Calculated properties

* cubic PbCo16Ti7Ge8 (Fm-3m): DFT (r2SCAN) formation energy -0.35 eV/atom
* AcMg2Si2 (P4/mmm): DFT (r2SCAN) bulk modulus B 66 GPa
* monoclinic Hg3Tl2Se4 (C2/c): hybrid DFT (HSE06) calculated smallest valence-to-conduction band separation at the same k-point 1.91 eV; vs lab value: optical gap = 1.57 eV (at an unstated temperature)
* Hg(C5H3N6)2·2H2O (P21/c): G0W0 from r2SCAN calculated direct–fundamental quasiparticle gap difference (G₀W₀, electron–hole interaction neglected) 0.10 eV
* monoclinic Zn2Zr4O (C2/m), (31-1)-oriented surface: DFT (r2SCAN) (remark: on (31−1), next to Zr) r2SCAN activation energy for dissociation of adsorbed CH4 0.57 eV, CH4 dissociation barrier starting from the gas-phase molecule at the r2SCAN level 0.342 eV, E_ads(dissociated CH4, adjacent fragments, r2SCAN) -1.49 eV, ETS(CH4 dissociation, r²SCAN) 0.34 eV
* orthorhombic Hf2LiN3 (Cmcm): r2SCANh formation energy -1.68 eV/atom
* MgSeO4 (Cmcm), (010) surface: r2SCAN+U+rVV10 ionization potential (IP) 8.77 eV
* tetragonal Cu2CeGe2 (I4/mmm), (112)-oriented surface: DFT (r2SCAN) work function Φ 4.08 eV
* monoclinic FeCaBaN2 (C2/m): DFT (r2SCAN) volume 19.7 Å³/atom
* hexagonal TaInSe2 (P-6m2): DFT-PBEsol magnetic moment per atom 0.00 μB/atom
* K2BaTa2O7 (I4/mmm): hybrid DFT (HSE06) calculated smallest valence-to-conduction band separation at the same k-point 3.93 eV, calculated fundamental gap including spin–orbit effects 3.57 eV
* zircon-type hafnium(IV) silicate: DD-RSH-CAM calculated Eg (DD-RSH-CAM) 9.00 eV; vs lab value: HfSiO4 (amorphous): band gap = 6.0 eV
* rhombohedral Cu3CaSe3 (R-3), (11-23)-oriented surface: DFT (r2SCAN) surface energy σ 0.31 J/m²
* orthorhombic Rh3Te2 (Cmcm), (110)-oriented surface: DFT (r2SCAN) surface energy σ 0.67 J/m²
* monoclinic CdMg5O6 (C2/m): DFT (r2SCAN) formation energy -2.65 eV/atom
* monoclinic NiCu2SiO5 (C2/m): r2SCAN+U calculated density 4.82 g/cm3, energy relative to competing phases 42 meV per atom
* monoclinic Nb2Te (P2_1/m): r2SCAN+D4 volume 21.2 Å³/atom
* orthorhombic V2TiB4 (Immm): DFT (r2SCAN) magnetic moment per atom 0.00 μB/atom
* Heusler InZrAu2 (Fm-3m), compare: mixture: RPBE volume calculated with the RPBE functional 20.31 Å³/atom, RPBE enthalpy of formation ΔHf at 0 K -0.444 eV/atom; vs lab value: volume = 19.05 Å³/atom (diffraction)
* triclinic Ta16ZrBa7O48 (P1): DFT-PBEsol volume 15.3 Å³/atom
* rhombohedral ScHO (R-3m): DFT (r2SCAN) electronic dielectric permittivity εel (r2SCAN meta-GGA) 5.38
* orthorhombic In3CdZr2 (Cmmm), (010)-oriented surface: DFT (r2SCAN) (remark: on the ZrIn side of (010), next to Zr) NH3 dissociation barrier starting from the gas-phase molecule at the r2SCAN level 0.12 eV, r2SCAN activation energy for dissociation of adsorbed NH3 1.26 eV, ETS(NH3 dissociation, r²SCAN) 0.116 eV, E_ads(dissociated NH3, adjacent fragments, r2SCAN) -1.10 eV
* chalcopyrite lithium selenoindate: DFT (r2SCAN) volume 26.3 Å³/atom
* monoclinic Mn4SrO8 (C2/m): DFT (r2SCAN) bulk modulus B 81 GPa
* monoclinic Al4Mo (Cm), compare: mixture: BEEF-vdW against the same mixture relaxed again E(compound) − E(competing-phase mixture) in BEEF-vdW 34 meV per atom
* tetragonal AlGa2Mn5 (I4/mmm): DFT (r2SCAN) equilibrium crystal shape (ECS) elongation 1.06, ECS flatness 1, average surface energy γ_avg of the Wulff particle 1.40 J/m², formation energy at a particle size of 5 nm -0.037 eV/atom
* cubic Zr4BN3 (Pm-3m): DFT-PBEsol formation energy -1.64 eV/atom
* monoclinic Bi2WO10Te2 (C2/c): HSE06+D3 formation energy -1.41 eV/atom
* Rh2AlSi2 (P-3m1), (01-11) surface: DFT (r2SCAN) work function Φ 4.64 eV
* orthorhombic Pd5CaAs2 (Immm), (103)-oriented surface: DFT (r2SCAN) work function Φ 4.49 eV
* tetragonal Zn3LaSi (I4mm), (101)-oriented surface: DFT (r2SCAN) surface energy σ 1.30 J/m²
* Nb5GaSi2 (I4/mcm), (213) surface, slab: large: learned potential, on a structure that it relaxed and DFT didn't MLIP adsorption energy of H (MLIP-relaxed structure, no DFT relaxation) -1.26 eV, MLIP adsorption energy of N (MLIP-relaxed structure, no DFT relaxation) -2.73 eV, ΔE_H* − ΔE_N* (ML potential, geometry relaxed by the same potential and not by DFT) 1.46 eV